Computed values

ZnSe, neutral point defect Zn_{Se}, 32-atom supercell
functional: PBEsol
average displacement of first-nearest-neighbor atoms away from the defect site: 0.041 Å
max. displacement of host atoms: 0.041 Å

LiInTe2 (space group P3m1)
functional: PET-OMat-S+D3(BJ) (machine-learned potential)
shear modulus (VRH average): 9.42 GPa
Young's modulus (Voigt–Reuss–Hill average): 25.17 GPa
second-order elastic constant C11: 44.58 GPa
second-order elastic constant C12: 26.96 GPa
second-order elastic constant C13: 12.17 GPa
second-order elastic constant C33: 42.00 GPa

tetragonal Ba₂TaSnO₆ (space group P4/mmm), point defect K_{Ba}, 12.5% K doping
functional: PBEsol
remark: doubtful
D(E) averaged from about 0.4 eV below to about 0.4 eV above EF: 0.124 states/eV per atom

zabuyelite (Li₂CO₃) (space group C2/c)
functional: PBE
mean atomic volume: 10 Å^3/atom
measured: volume = 9.74 Å³/atom (diffraction)

epsilon-AuSn₂(100), 7.1 Å slab
functional: LDA
remark: doubtful: it includes the strain energy of another functional's geometry
E_surf: 0.8 J m⁻²

InAlSbBi (space group R3m), (11-20) surface, 9.2 Å film
functional: PBE+D3(BJ)
ionisation energy: 4.3 eV

ordered Hf₀.₅Zr₀.₅Se₂, nanosheet
functional: BLYP
ionisation energy: 5.4 eV

rhombohedral GaS (space group R3̄m), nanosheet, 3-layer
functional: vdW-DF-C09
theoretical Eg^dir: 1.903 eV
measured: GaS (3-layer polytype, R-3m): band gap = 2.55 eV (film, room-temperature photoluminescence)